Simulation summary

β-tin (I4₁/amd)
functional: r2SCAN
V/N: 27.6 A^3/atom
lab value: volume = 27.06 Å³/atom (298 K, diffraction)

Y₂PtSe₅ (P3̄)
functional: r2SCAN+rVV10
V/N: 26.3 A^3/atom

As4Te6 (I-4)
functional: r2SCAN+D4
V/N: 34.5 A^3/atom
lab value: As4Te6 (C2/m): volume = 28.25 Å³/atom (diffraction)

Hf₃Ti₂Co₂Pd₁₃ (C2/m)
functional: r2SCAN
V/N: 15.1 A^3/atom

Nd₂Pd₃Sb₄ (Pnma)
functional: r2SCAN+rVV10
V/N: 23.2 A^3/atom

Cs2Se (P42/mnm)
functional: r2SCAN
V/N: 61.2 A^3/atom

CuPtS₂ (P3̄m1), NM calculation
functional: r2SCAN+rVV10
V/N: 15.9 A^3/atom

Mn₁₁Pd₂₁ (P4/mmm)
functional: r2SCAN
V/N: 14.8 A^3/atom

NiMoO₃ (P1)
functional: r2SCAN+U
V/N: 10.8 A^3/atom

GeSeS (I2₁2₁2₁)
functional: r2SCAN+rVV10
V/N: 25.2 A^3/atom

Na3TaS4 (P-421c)
functional: r2SCANh
V/N: 23.1 A^3/atom

SrCoAs₂O₇ (P2₁/c)
functional: r2SCAN+U
V/N: 13.8 A^3/atom
lab value: volume = 13.77 Å³/atom (297 K, diffraction)

Sr3LaMo3O12 (P-1)
functional: HSE06
V/N: 12.9 A^3/atom

NbP (P63/mmc)
functional: r2SCAN+rVV10
V/N: 16.1 A^3/atom

inverse Heusler Mn₂RuGa
functional: r2SCAN
V/N: 13.9 A^3/atom

Sr₂YCrO₅ (P4/nmm)
functional: r2SCAN+U
V/N: 14.2 A^3/atom

Ba6Si (Pbcm)
functional: r2SCAN
V/N: 56.2 A^3/atom

high-temperature clinoenstatite (magnesium metasilicate) (C2/c), NM calculation
functional: r2SCAN+U+rVV10
V/N: 10.7 A^3/atom
lab value: MgSiO3 (Pbca): volume = 10.41 Å³/atom (diffraction)

Zr3Ti2Mn3 (P6/mmm), no spin
functional: r2SCAN
V/N: 16.2 A^3/atom

SrCuCrF₆ (P1̄)
functional: r2SCAN+U
V/N: 14.8 A^3/atom

hafnium(IV) nitride (Pnma)
functional: r2SCAN
V/N: 13.2 A^3/atom
lab value: Hf3N4 (I-43d): volume = 10.75 Å³/atom (diffraction)

ZrNiAg₂ (Cmcm)
functional: r2SCAN
V/N: 17.0 A^3/atom

Fe3In5O12 (P-6m2)
functional: r2SCAN
V/N: 12.2 A^3/atom

Cs₂Cd₅Te₆ (P4̄m2)
functional: HSEsol
V/N: 37.9 A^3/atom